Computed values

According to RPBE, the Au1 Fe5 Pt4 (001) surface (P4/mmm) has a RPBE ΔE_ads(*O) of 0.17 eV.
At the r2SCAN+rVV10 level, Ag at an interstitial site in defect chalcopyrite HgAl2Te4 shows a relaxation volume Ω_rel of an interstitial silver atom of 33.2 Å³ and a ΔM_tot of the cell on adding one Ag atom of 0.00 μ_B.
According to r2SCAN meta-GGA, the LN-type ZnSnO3 (0001) surface (remark: may be polar) has a surface energy σ of 1.6 J/m2.
At the r2SCAN meta-GGA level, the As6 Cu1 Ga1 Mg1 Sn3 (001) surface (P21) (remark: on (001), O next to Mg, H to As) shows a H2O dissociation barrier relative to the adsorbed molecule at the r2SCAN level of 0.62 eV and a DFT-r2SCAN energy of side-by-side H2O dissociation products of -0.53 eV.
According to r2SCAN+rVV10, ordered Ga0.5Al0.5GeTe0.25Se0.75 (R3m) has an incompressibility of 37 GPa.
According to r2SCAN meta-GGA, O4 Rh2 Zn1 (Fd-3m) has a ΔH_f of -1.2 eV atom⁻¹.
At the r2SCAN meta-GGA level, Ni4 Ta2 W3 (I4mm) shows a shear modulus G of 109 GPa and a Young's modulus of 287 GPa.
According to r2SCAN+rVV10, Nb5V7O30 (P2) has a ΔH_f of -2.7 eV atom⁻¹.
According to r2SCAN meta-GGA, Fe4 P4 Re3 W1 (Pmc21) has a ΔH_f of -0.3 eV atom⁻¹.
At the r2SCAN meta-GGA level, Nb5Re2Os (I4/mmm) shows a density of 12.92 g cm⁻³, an energy above the lowest-energy combination of other phases of 17 meV/atom, an E_coh per atom of 7.24 eV atom⁻¹ and a DOS at the Fermi level of 0.56 per eV per atom.
According to DFT (PBEsol), Bi1 Ge1 N2 Zr6 (Pmmn) has a density of 8.14 g cm⁻³, an energy above the lowest-energy combination of other phases of 1 meV/atom and a DOS at the Fermi level of 0.41 per eV per atom.
According to r2SCAN meta-GGA, F6 Pm1 Sm1 (P321) has a density of 6.87 g cm⁻³ and an energy above the lowest-energy combination of other phases of 6 meV/atom.
According to r2SCAN+rVV10, ordered Mg0.5Zn0.5PSe3 (P21) has a V/N of 23 Å3/atom.
According to r2SCAN+rVV10, the As1 Ni1 Se1 (100) surface (Pmn21) (nonmagnetic calculation) has a vacuum work function of 5.1 eV.
At the HSE06 hybrid DFT level, YbBe11Se12 (P-31m) shows a calculated band-gap energy of 0.6 eV.
According to r2SCAN meta-GGA, C4 I1 Nb1 Sc4 (R-3m) has a ΔH_f of -0.7 eV atom⁻¹.
At the r2SCAN meta-GGA level, Cu1 Mg2 (Fddd) (slab: large) (remark: −0.15 eV and −0.48 eV on other faces) shows an E_ads(Cl) − E_ads(OH) (r²SCAN) of -0.17 eV.
According to r2SCAN+rVV10, Mo2 Nb1 O8 (P21/m) has a calculated band-gap energy of 0.1 eV.
At the r2SCAN meta-GGA level, Al2 Fe3 Si3 (P-1) shows a magnetization M of 0.0 μB/atom.
When TiO2 (phase not stated) is measured, the density is 4.26 g/cm³ (theoretical density). At the r2SCAN+U level, TiO2 (C2/m) shows a density of 3.77 g cm⁻³ and an energy above the lowest-energy combination of other phases of 18 meV/atom.
According to r2SCAN+rVV10, Ca2 Cl4 I1 Li1 (P-1) has a ΔH_f of -2.4 eV atom⁻¹.
At the r2SCAN meta-GGA level, Na2Mg2NiAl22Ti2O41 (C2/m) shows a largest atomic magnetic moment of 1.62 μ_B, a μ_0M of 0.00 T and an energy of the lowest non-ferromagnetic order relative to the ferromagnetic state of -8 meV per magnetic atom.
According to r2SCAN+rVV10, Al2 Bi1 Te4 (P4/nnc) has a shear modulus G of 17 GPa and a Young's modulus of 41 GPa.
Experimentally, Ni3 O8 V2 (Kagome staircase, Cmce) has a band gap of 2.29 eV (single crystal, 300 K, optical absorption). At the HSE06 hybrid DFT level, Ni3 O8 V2 (P4332) shows a calculated band-gap energy of 4.0 eV.
According to r2SCAN+rVV10, MgZn7Se8 (F-43m) has a density of 5.05 g cm⁻³, an energy above the lowest-energy combination of other phases of 12 meV/atom and an E_coh per atom of 3.10 eV atom⁻¹.
According to r2SCAN+rVV10, Ag2CdSnSe2S2 (P21) has a V/N of 26 Å3/atom.
At the G0W0 with spin-orbit coupling level, ordered Cd0.25Zn0.75In0.5Al0.5AsS (Cmm2) shows a calculated band-gap energy of 1.8 eV.
According to r2SCAN meta-GGA, Cs2 Cu1 Nb1 Te4 (Fddd) has a density of 4.75 g cm⁻³, an energy above the lowest-energy combination of other phases of 2 meV/atom and an E_coh per atom of 3.44 eV atom⁻¹.
According to r2SCAN meta-GGA, Cu1 Lu1 Se3 Zn1 (R3m) has a density of 6.66 g cm⁻³, an energy above the lowest-energy combination of other phases of 18 meV/atom and an E_coh per atom of 4.05 eV atom⁻¹.
According to G0W0 from r2SCAN, F1 N1 Sr2 (R-3m) (start: r²SCAN) has a smallest direct energy gap from single-shot GW with r²SCAN orbitals and eigenvalues of 2.98 eV and a difference between the direct and fundamental band gaps (G0W0 from r2SCAN) of 0.09 eV.
According to HSE06 hybrid DFT, ordered ZnSn0.5Si0.5As2 (I-4) has a calculated smallest valence-to-conduction band separation at the same k-point of 1.37 eV and a bandgap calculated with spin–orbit coupling (SOC) of 1.26 eV.
At the r2SCAN meta-GGA level, HfZr2Ni2 (P4/mbm) shows a density of 9.06 g cm⁻³, an energy above the lowest-energy combination of other phases of 63 meV/atom, an E_coh per atom of 5.73 eV atom⁻¹ and a DOS at the Fermi level of 1.01 per eV per atom.